First-principles data

AgC2Sb [No. 1] by r²SCAN+rVV10 => volume 17 Å³/atom
MgGe2Se5 [No. 12] by r²SCAN+rVV10 => volume 25 Å³/atom
AuGaS2 [Ibam] by r²SCAN+rVV10 => volume 21 Å³/atom
ZrIBr [No. 157] by r2SCAN => volume 32 Å³/atom
gold iridium oxide AuIrO4 [No. 12] by r2SCAN => volume 13 Å³/atom
ruthenium tantalum oxide RuTaO5 [No. 14] by r2SCAN => volume 11 Å³/atom
calcite-type InBO3 by r2SCAN => volume 10 Å³/atom; vs expt.: volume 10.36 Å³/atom (296 K, diffraction)
CoGeS3 [No. 9] by r2SCAN => volume 21 Å³/atom
copper nickel oxide Cu3NiO5 [No. 2] by r²SCAN+U => volume 10 Å³/atom
PNTe [No. 63] by r²SCAN+rVV10 => volume 24 Å³/atom
TaRu3 [Pm-3m] by r2SCAN => volume 15 Å³/atom
lanthanum yttrium silicide La3Y2Si5 [No. 194] by r2SCAN => volume 28 Å³/atom